Computed values

Formula & Space group & System & Functional & Remark & Result & experiment \\
\hline
Ge & Ia-3 & - & GFN1-xTB (tight binding) & without LO-TO splitting & highest phonon wavenumber at q = 0 (without LO–TO splitting) 228 1/cm & Ge (Fd-3m): highest zone-centre phonon 301 cm⁻¹ (Raman spectroscopy) \\
MnSiN2 & Pna21 & spins alternating (001) planes & HSE06 & - & calculated band gap 3.6 eV & MnSiN2 (Pna21): band gap 3.5 eV (powder, diffuse reflectance) \\
orthorhombic TeMoO$_6$ & No. 25 & - & PBEsol & - & ΔH$_f$ -1.4 eV per atom & - \\
monoclinic Ge$_7$C & No. 8 & - & GFN1-xTB (tight binding) & - & lowest optical-branch frequency at the BZ center (negative for an imaginary mode) -91.43 1/cm & - \\
rhombohedral ordered Sc$_{0.6}$Ga$_{0.2}$Al$_{0.2}$N & No. 160 & - & MACE-MPA-0 (machine-learned potential) & - & bulk modulus B$_0$ 212 GPa & - \\
trigonal ordered Hf$_{0.5}$Ti$_{0.5}$S$_2$ & No. 164 & uniaxial strain ε = -1.2% along [0001] & optB88-vdW & without LO-TO splitting & highest phonon wavenumber at q = 0 (without LO–TO splitting) 349 1/cm & - \\
monoclinic ordered Sn$_{0.5}$Si$_{0.5}$O$_2$ & No. 3 & external pressure of 3 GPa & HSE06@PBE & - & calculated lowest direct bandgap 4.086 eV & - \\
orthorhombic LiZrNbAu & No. 25 & - & LDA & - & volume per atom 17 Å³ per atom & - \\